Calculated properties

compound, symmetry, theory, remark, V/N [Å³ per atom], experimental value
tetragonal AgAuSn2Sb2, No. 115, MACE-MPA-0 (machine-learned potential), -, 27.2, -
triclinic Be4Si4SbNAs6, No. 1, PBEsol, -, 17.8, -
rhombohedral Ti2NAs, No. 160, r2SCAN+D3(BJ), -, 12.6, -
monoclinic Nb2Mo2WAl, No. 8, r2SCAN, -, 16.4, -
Ca3Sn2PbHg3O6Cl6, Cm, r2SCAN, -, 20.5, -
Ta2Ni5, Ibam, r2SCAN, -, 12.4, -
monoclinic PdPtGe2S8, No. 12, LDA, doubtful: it relaxed to a cell whose proportions differ from the given one's by over 8%, 17.4, -
orthorhombic Mn2AlGaGe2, No. 74, HSE06, doubtful, 17.0, -
NaFeGe2O6, C2/c, HSE06, not the ground state, 11.9, -
tetragonal MgZrRh, No. 129, PET-OMAD-S (machine-learned potential), -, 17.8, -
orthorhombic Sn2Si3C4Ge, No. 44, PBEsol, -, 14.1, -
tetragonal Li4UO5, No. 87, PET-OMat-S (machine-learned potential), -, 10.2, -
tetragonal Hf2PtPb, No. 123, PET-OMat-S (machine-learned potential), -, 20.3, -
BaAu6Ge, R-3m, PBEsol, -, 22.1, -
tetragonal CaCoC, No. 129, SevenNet-0 (machine-learned potential), -, 16.4, -
3R-NbSe2, R3m, r2SCAN+D3(BJ), -, 22.0, volume 21.62 Å³/atom (diffraction)